Computed values

We ran DFT-PBEsol on ordered CuGa0.5Al0.5Se2 (Fmm2, #42) and found that its average volume per atom is 21.4 Å3/atom.

When Ta3WB3 (R3m, #160) is calculated with DFT (r2SCAN), the average volume per atom is 12.9 Å3/atom.

We ran PET-MAD-S 1.6 (machine-learned potential) on MgRh4Al3 (I4_1/amd, #141) and found that its average volume per atom is 13.5 Å3/atom.

We ran AM05 on RbCaSbBr6 (P-31m, #162) and found that its average volume per atom is 39.5 Å3/atom.

We ran rVV10 on Sn3HfSSe7 (Cm, #8) (under uniaxial strain of +1% in the [010] direction) and found that its average volume per atom is 26.7 Å3/atom.

We ran PET-OMat-S (machine-learned potential) on Mn5AlSi4 (P4/mmm, #123) (remark: doubtful: it relaxed to a cell whose proportions differ from the given one's by over 8%) and found that its average volume per atom is 11.5 Å3/atom.

When C2Cl2FNS (P2_12_12_1, #19) ((001) in-plane biaxial strain of +2.4%) is calculated with r²SCAN+D3(BJ), the average volume per atom is 20.2 Å3/atom. Experiment gives unstrained C2Cl2FNS (P212121) a volume of 20.56 Å³/atom (193 K, diffraction).

We ran DFT-PBEsol on Zr5MnSb3 (P6_3/mcm, #193) (ferromagnetic) and found that its average volume per atom is 20.2 Å3/atom.

When La5BiSe4 (I4/m) is calculated with SG4, the average volume per atom is 28.7 Å3/atom.

We ran DFT (r2SCAN) on Nb2MoRu (P4/mmm, #123) and found that its average volume per atom is 16.2 Å3/atom.

We ran DFT-PBEsol on TlCoCl3 (P6_3/mmc, #194) (FM configuration) and found that its average volume per atom is 22.5 Å3/atom.

When RbY2TlSe4 (P-6m2, #187) ((11-20) in-plane biaxial strain of -1%) is calculated with DFT-PBEsol, the average volume per atom is 28.3 Å3/atom.

When B4P3Sb (Amm2, #38) is calculated with DFT (r2SCAN), the average volume per atom is 13.2 Å3/atom.

When SrCdF4 (Cmcm, #63) is calculated with PET-OMat-S (machine-learned potential), the average volume per atom is 18.2 Å3/atom.

When RuIr2Ge (Fm-3m) is calculated with PET-OMat-S (machine-learned potential), the average volume per atom is 14.9 Å3/atom.

When SnPtS3Te (P3m1, #156) is calculated with DFT (LDA), the average volume per atom is 21.2 Å3/atom.